Simulation summary

r²SCAN gives GeZr2SiO8 [Cmm2] (Cmm2 order with 60% unlike pairs) an average volume per atom of 11 Å³ per atom.

GGA-PBE predicts that TiAlAs [Fdd2] (+1.2% biaxial strain in the (001) plane) has an average volume per atom of 16 Å³ per atom.

GGA-PBE gives CsH2PO4 [P21/m] (+0.75% biaxial strain in the (001) plane) an average volume per atom of 15 Å³ per atom. Experimentally, unstrained CsH2PO4 (P21/m) has a volume of 14.67 Å³/atom (diffraction).

MACE-MPA-0 (machine-learned potential) predicts that GeSi3W2 [Amm2, orthorhombic] has an average volume per atom of 14 Å³ per atom.